DFT results

Q: What does PBEsol give for Lu4Ti3O12 in R-3 (at 8 GPa)?
A: The mean atomic volume is 10.5 Å3/atom.

Q: What does PBE+D3(BJ) give for TaPtSe4 in C2/c?
A: The mean atomic volume is 21.3 Å3/atom.

Task: estimate the PBE result for D022 HfAl<sub>3</sub> in I4/mmm.
Answer: mean atomic volume 17.4 Å3/atom

Q: What does LDA give for AlIn2Ga3N6 in Cm (+1.5% uniaxial strain along [100])?
A: The mean atomic volume is 12.4 Å3/atom.

Task: estimate the PBEsol result for monoclinic HfZr<sub>2</sub>SiO<sub>8</sub> in Pm.
Answer: mean atomic volume 11.4 Å3/atom

Task: estimate the r²SCAN result for Fe4Co5Ni in P4/mmm (+3% uniaxial strain along [100]).
Answer: mean atomic volume 11.4 Å3/atom

Task: estimate the PBE result for BiInO3 in Pnma (+1% biaxial strain in the (001) plane).
Answer: mean atomic volume 14.4 Å3/atom
In experiments on unstrained BiInO3 (Pnma), the volume is 13.99 Å³/atom (diffraction).

Q: What does PET-OMat-S (machine-learned potential) give for RbN2 in I4/mmm (+1.5% biaxial strain in the (100) plane)?
A: The mean atomic volume is 23.2 Å3/atom.

Task: estimate the PET-OMat-S (machine-learned potential) result for tetragonal Cu<sub>4</sub>GaAsO<sub>8</sub> in I-4m2.
Answer: mean atomic volume 11.6 Å3/atom

Task: estimate the PBEsol result for cubic Mg<sub>2</sub>HfTiO<sub>6</sub> in Fm-3m.
Answer: mean atomic volume 12.2 Å3/atom

Q: What does GFN1-xTB (tight binding) give for monoclinic WMoS<sub>2</sub>Se<sub>2</sub> in Pm?
A: The mean atomic volume is 18.2 Å3/atom.

Task: estimate the rVV10 result for MgGe2TiO5 in P3m1.
Answer: mean atomic volume 14.4 Å3/atom